1. FeCo₃ in Pm-3m, (111) face: DFT-r2SCAN Ead (intact H₂O, r2SCAN) -0.53 eV
2. Ba2SeO5 in I4mm: the study of doping limits (r²SCAN, against HSE06's band edges) n-type dopability limit below the conduction-band minimum (CBM) 1.48 eV
3. AlB2-type tantalum diboride, (0001) face, slab: large: DFT-r2SCAN energy of oxygen adsorption with the regularized-restored SCAN (r²SCAN) functional -2.39 eV
4. Pd12InBi3 in P4/mmm, (112) surface: DFT-r2SCAN work function φ 4.4 eV
5. wurtzite-kesterite Ag₂ZnSiS₄: DFT-r2SCAN volume 21 Å3/atom
6. La2MgSnO6 in P21/c: DFT-r2SCAN theoretical energy gap 4.8 eV
7. ordered Hg₀.₇₅Cd₀.₂₅Te in P-43m: HSEsol ΔHf -0.3 eV per atom
8. PtCu₃ in C2/m: DFT-r2SCAN theoretical energy gap 0.0 eV; vs experimental value: PtCu3 (disordered fcc (A1), Fm-3m): band gap = 0 eV (metallic, no gap)
9. AgHg₂InSe₄ in I-42m, (001) face: r²SCAN+rVV10 ionization energy 5.5 eV
10. MnPd7 in Fm-3m: DFT-r2SCAN ρ 11.13 g/cc, energy above the lowest-energy combination of other phases -1 meV atom⁻¹, cohesive energy 4.19 eV per atom, DOS at EF 1.10 per eV per atom
11. Ca3SbBO3 in P63/mmc, (11-28) surface: DFT-r2SCAN E_surf 0.9 J/m²
12. Nb₅V₂ in I4/mmm, (112) face: DFT-r2SCAN work function φ 4.1 eV
13. Rb₄BiSb(IO₃)₁₀ in C2: HSE06 with spin-orbit coupling minimum direct gap minus fundamental gap from HSE06 with spin-orbit coupling 0.00 eV, Eg(HSE06) − Eg(HSE06+SOC) 0.27 eV
14. UIr3 in Pm-3m: DFT-r2SCAN volume 16 Å3/atom; vs experimental value: volume = 16.45 Å³/atom (diffraction)
15. In₂BiTe in R-3m, (10-14) face: r²SCAN+rVV10 E_surf 0.4 J/m²
16. HfTe₄ in P2₁/m: DFT-HSE06 theoretical energy gap 0.6 eV
17. LaY₃Mn₄Si₄ in P4mm: DFT-r2SCAN magnetization M 0.0 μB/atom
18. Zr₉C₄O₂ in C2/m, (20-3) face: DFT-r2SCAN work function φ 3.6 eV
19. La3Ni4Si4 in Immm, compare: mixture: RPBE V_RPBE 19.07 Å3/atom, energy of formation E_f at the RPBE level -0.737 eV per atom
20. HeSc₃₂N₃₂ in P-43m, spin-paired calculation: DFT-r2SCAN ΔHf -2.1 eV per atom
21. Bi5Ga2O12 in C2/m: DFT-r2SCAN (remark: the magnetic order is undecided) largest local moment 0.09 μB, magnetization 0.04 T, absolute value of the spin polarization at EF 69 %, FM stabilisation energy against the most favourable competing order 1 meV per magnetic atom
22. La₂Bi in I4/mmm: DFT-r2SCAN largest local moment 0.28 μB, magnetization 0.11 T, absolute value of the spin polarization at EF 14 %, FM stabilisation energy against the most favourable competing order 6 meV per magnetic atom
23. RbAg₃Te₂ in P-1, spin-paired calculation: r²SCAN+rVV10 ΔHf -0.5 eV per atom
24. Sr15AgCu8O24 in C2: r²SCAN+U volume 14 Å3/atom